Simulation summary

## La3B2N5 (No. 14)
r²SCAN results
mean atomic volume: 13.7 A^3/atom
measured: volume 13.70 Å³/atom (diffraction)

## brannerite-type zinc metavanadate
r2SCAN+U results
mean atomic volume: 11.1 A^3/atom
measured: ZnV2O6 (C2): volume 11.07 Å³/atom (diffraction)

## Ti4Ga5Al (No. 83)
r²SCAN results
mean atomic volume: 15.4 A^3/atom

## HoB (No. 63)
optB86b-vdW results
mean atomic volume: 17.4 A^3/atom

## SrCa3Hf4O12 (No. 6)
r²SCAN results
mean atomic volume: 12.9 A^3/atom

## CuZnGaTe3 (No. 8)
r2SCAN+rVV10 results
mean atomic volume: 27.3 A^3/atom

## K2Ga2Sb2O7 (No. 164)
r²SCAN results
mean atomic volume: 18.1 A^3/atom

## HfTa3Ga2 (No. 187)
r²SCAN results
mean atomic volume: 17.2 A^3/atom